First-principles data

With r²SCAN+D3(BJ), we obtain for AgAlSSe (R3m) (+3% biaxial strain in the (0001) plane) (remark: without LO-TO splitting) a maximum zone-center phonon frequency (no LO-TO splitting) of 526 cm-1.

With rev-vdW-DF2, we obtain for Sn3GeS4 (Cm) an effective mass of electrons of 0.28 m₀.

With PBE, we obtain for AuCuHg$_{2}$Si$_{2}$ (F222) (under 5 GPa) a near-Fermi-level density of states (DOS, window half-width ≈ 0.2 eV) of 0.350 states/eV per atom.

With PBEsol, we obtain for NbO$_{8}$ScSi$_{2}$ (I-4m2) an orientationally averaged effective hole mass (harmonic average) of 2.462 m₀.

Calculations on Co$_{6}$Ge$_{5}$SiTi (P6mm) (ε_[0001] = +0.75%, uniaxial) with PBEsol yield an a-axis length of 4.914 Å, a length of lattice vector c of 7.675 Å, a density ρ of 8.203 g cm⁻³, an avg. NN distance r$_{NN}$ of 2.418 Å, a minimum first-shell coordination distance d$_{min}$ of Co of 2.379 Å and a longest Co–neighbour distance in the first coordination sphere of 2.555 Å.

With r2SCAN, we obtain for N$_{4}$Ti$_{3}$W (P-3m1) a calculated bandgap of 0.00 eV.

With r2SCAN, we obtain for Ge2Si (I-4m2) (+2% biaxial strain in the (001) plane) a strain-induced change in total energy of 7.768 meV atom⁻¹ and a mean in-plane stress σ$_{∥}$ (positive = tensile) of 2.912 GPa.

Calculations on BeO$_{4}$S (I-4) (ε_[110] = -3%, uniaxial) with PBEsol yield an average volume per atom of 11.6 Å³/atom. In the lab, unstrained BeO4S (I-4) shows a volume of 11.59 Å³/atom (diffraction).

Calculations on zinc blende BiIn (+3% isotropic strain within the (110) plane) with PBEsol yield a mean in-plane stress σ$_{∥}$ (positive = tensile) of 1.721 GPa.

Calculations on Cd$_{3}$S$_{4}$Se$_{2}$Zn$_{3}$ (P3m1) (-3% equibiaxial strain in (0001), other strain components zero) with Stillinger-Weber (force field) yield a strain-induced change in total energy of 22.61 meV atom⁻¹ and a mean in-plane stress σ$_{∥}$ (positive = tensile) of -5.447 GPa.

Calculations on Al3V3N8 (P-6) (+1.6% uniaxial strain along [1-100], other dimensions held) with PBE (remark: doubtful) yield a near-Fermi-level density of states (DOS, window half-width ≈ 0.4 eV) of 0.165 states/eV per atom.

Calculations on AlN (Fm-3m) (+1% isotropic strain within the (111) plane) with HSE06@PBE yield a calculated smallest direct gap of 6.719 eV. In experiments on AlN (F-43m), the smallest direct gap is 5.93 eV (film, spectroscopic ellipsometry).

Calculations on CoFeNiPd (Pmmm) with PW91 yield a near-Fermi-level density of states (DOS, window half-width ≈ 0.2 eV) of 0.716 states/eV per atom, a mean magnitude of the group velocity on the Fermi surface of 3.496 10⁵ m/s, a DOS spin polarization near E$_{F}$ of -61.76 % and a largest atomic spin magnetic moment of 2.873 μB.

With PBE, we obtain for LiCa2Mg (Fm-3m) an average volume per atom of 31.4 Å³/atom.

Calculations on trigonal Al4Te2SeS (P3m1, #156) with r²SCAN+D3(BJ) yield an orientationally averaged effective hole mass (harmonic average) of 0.407 m₀.

Calculations on rock salt CaSe (Fm-3m) (ε_[111] = -1.2%, uniaxial) with PET-MAD-S 1.6 (machine-learned potential) yield a strain-induced change in total energy of 0.876 meV atom⁻¹ and a longitudinal stress in uniaxial tension (+) or compression (−) of -0.868 GPa.

With r2SCAN, we obtain for Hf$_{2}$N$_{2}$O (C2/c) (-1% isotropic strain within the (001) plane) an effective mass of electrons of 0.76 m₀.

With PET-MAD-S 1.6 (machine-learned potential), we obtain for PbZnS2 (I4/mcm) a formation enthalpy of -0.70 eV per atom.

With HSE06@PBE, we obtain for In2GaAlN4 (P3m1) (+1.5% biaxial strain in the (11-20) plane, other dimensions held) a calculated smallest direct gap of 1.326 eV.

Calculations on GeO$_{8}$Si$_{3}$ (C2/m) (-0.75% isotropic strain within the (100) plane) with HSE06@PBE yield a calculated bandgap of 6.08 eV.

Calculations on Cu$_{2}$GaO$_{4}$Sc (P-3m1) with MACE-MPA-0 (machine-learned potential) yield a shear modulus (VRH average) of 45.52 GPa, a polycrystalline Young's modulus (Hill) of 122.3 GPa, a second-order elastic constant C$_{11}$ of 184.9 GPa, a second-order elastic constant C$_{12}$ of 76.52 GPa, a second-order elastic constant C$_{13}$ of 89.39 GPa and a second-order elastic constant C$_{33}$ of 347.1 GPa.

Calculations on O$_{2}$Si (P6$_{2}$22) with PBEsol yield an a-axis length of 5.086 Å, a length of lattice vector c of 5.566 Å, a density ρ of 2.400 g cm⁻³, an avg. NN distance r$_{NN}$ of 1.617 Å, a minimum first-shell coordination distance d$_{min}$ of O of 1.617 Å and a longest O–neighbour distance in the first coordination sphere of 1.617 Å. When O2Si (P6222) is measured, a = 4.999, c = 5.457 Å (high quartz) and the density is 2.53 g/cm³ (β-quartz).

With r2SCAN, we obtain for ScInAlN3 (Imm2) an effective mass of electrons of 0.56 m₀.

Calculations on GeN$_{8}$Si$_{5}$ (Pm) (ε_[100] = -1.5%, uniaxial) with GFN1-xTB (tight binding) yield an effective mass of electrons of 0.70 m₀.